{"compound": "aluminum gallium nitride Al5GaN6", "space_group": "P31m", "method": "HSE06@PBE", "calculated width of the largest electronic gap close to E_F [eV]": 5.132, "calculated ε(lowest unoccupied) − ε(highest occupied) [eV]": 5.132}
{"compound": "Ti3CN2", "space_group": "P-3m1", "method": "PBEsol", "density of states within about 0.4 eV of the Fermi energy [states/eV per atom]": 0.359}
{"compound": "shandite-type Ni3Sn2S2", "space_group": "R-3m", "system": "As substituting for Sn (AsSn) (8-fold site), 12.5% As", "method": "PBEsol", "cell parameter a [Å]": 5.399, "unit cell dimension c [Å]": 12.95, "average distance from the dopant site to its 8 nearest neighbors [Å]": 2.663, "volume change per atom [%]": -1.441}
{"compound": "Mg-Cu-Al compound MgCuAl2", "system": "(001)-oriented film, about 14 Å thick, with Cd for the outermost Al", "method": "r2SCAN", "density of states within about 0.2 eV of the Fermi energy [states/eV per atom]": 0.372}
{"compound": "ordered In0.25Al0.5Ga0.25As0.75Sb0.25", "space_group": "Cm", "method": "r2SCAN", "hole eff. mass (directional harmonic avg.) [m_0]": 0.167, "highest zone-center phonon frequency of the computed cell [cm⁻¹]": 351.0, "alloy formation enthalpy from the Cm parent compounds InGa3As3Sb and InAl3As3Sb [meV atom⁻¹]": 5.060}
{"compound": "ordered Mg0.2Zn0.8O", "space_group": "I-4", "system": "(100) face, 7.2 Å film", "method": "PBEsol", "electron affinity (EA) [eV]": 4.7, "expt.": "Mg0.2Zn0.8O (P63mc): electron affinity 3.7 eV (film, UPS and UV-vis Tauc gap)"}
{"compound": "Al3 Ga3 N5 P1", "space_group": "P3m1", "method": "LDA", "density of states within about 0.4 eV of the Fermi energy [states/eV per atom]": 0.063}
{"compound": "4Hb-tantalum diselenide", "system": "freestanding sheet, 4 layers", "method": "PBE+D3(BJ)", "density of states within about 0.2 eV of the Fermi energy [states/eV per atom]": 0.625}
{"compound": "Fe-Pt-Pd-Ni compound FePtPd2Ni2", "space_group": "C2", "system": "(100) face, 4.3 Å film", "method": "PBEsol", "E_vac − E_F [eV]": 5.2}
{"compound": "Ge1 Ru1 S1", "space_group": "Pmn21", "method": "PET-OMat-S (machine-learned potential)", "bulk modulus [GPa]": 142}
{"compound": "ordered Sn0.5Si0.5O2", "space_group": "I41md", "method": "PBEsol", "heat of formation [eV/atom]": -2.1}
{"compound": "CrPtTe2", "space_group": "P-3m1", "system": "(11-20) surface, 4.2 Å film", "method": "PBEsol", "mean nearest-neighbour (NN) spacing [Å]": 2.649, "film thickness t from the outermost nuclear positions [Å]": 2.706, "minimum atomic pair distance r_min [Å]": 2.643}
{"compound": "ordered MoSSe0.75Te0.25", "space_group": "P3m1", "system": "Bi substituting for Mo (BiMo) (site 1 of 4), 1 in 12", "method": "PBE+D3(BJ)", "substitution energy [eV]": 4.4}
{"compound": "Au-Ga compound AuGa2", "space_group": "Fm-3m", "system": "(111) face, 14.3 Å film", "method": "r2SCAN", "density of states within about 0.2 eV of the Fermi energy [states/eV per atom]": 0.385}
{"compound": "CdI2-type hafnium disulphide", "system": "freestanding sheet, 2 layers", "method": "LDA", "electron effective mass [m_0]": 0.41}
{"compound": "Ta-Ni compound TaNi2", "space_group": "I4/mmm", "system": "(001) face, 11.7 Å film", "method": "EAM (force field)", "E_surf [J m⁻²]": 1.7}